DFT results

Within r2SCAN+U, tetragonal F₆MoRb₂ (space group I4/m) is found to have a calculated density of 3.75 g cm⁻³ and a formation energy ΔE_cp relative to the most competing phases of 27 meV/atom.

Rb2PtAs2 (space group Cmcm) was studied in r2SCAN+rVV10, where its V/N equals 30 A^3/atom.

monoclinic Fe₂LuO₄ (space group Cm) was studied in r2SCAN+U, where its net magnetization equals 0.1 μB per atom. Experimentally, Fe2LuO4 (charge-ordered layered rhombohedral-derived, R-3m) has a saturation moment per atom of 0.4143 μB (magnetisation).

Within r²SCAN, rhombohedral Bi₂F₇Rb (space group R3̄m) is found to have a V/N of 18 A^3/atom.

Within HSE06 with spin-orbit coupling, orthorhombic Br₃CsSn (space group Pnma) is found to have an E_g,dir − E_g (HSE06+SOC) of 0.00 eV and an E_g(HSE06) − E_g(HSE06+SOC) of 0.32 eV.

Within r²SCAN, trigonal CrF₆LiV (space group P3̄1c) is found to have a formation energy of -3.1 eV per atom.

Within r²SCAN, tetragonal B₃CoW₄ (space group I4/mcm) is found to have a V/N of 11 A^3/atom.

Zr2Ir2Sn (space group Immm) was studied in r²SCAN, where its incompressibility equals 177 GPa.

Within r2SCAN+rVV10, MnCrO3(OH) (space group P21) is found to have a formation energy of -2.0 eV per atom.

Within r²SCAN, CuNi3O4 (space group C2/m) is found to have a calculated density of 6.83 g cm⁻³, a formation energy ΔE_cp relative to the most competing phases of 18 meV/atom and a crystal binding energy relative to isolated atoms of 4.70 eV per atom.

Within r²SCAN, rhombohedral Co₄Li₃NiO₈ (space group R3̄m) is found to have a calculated minimum direct band gap of 1.19 eV.

Within r²SCAN, rhombohedral F₃LiMg (space group R3c) is found to have a V/N of 10 A^3/atom.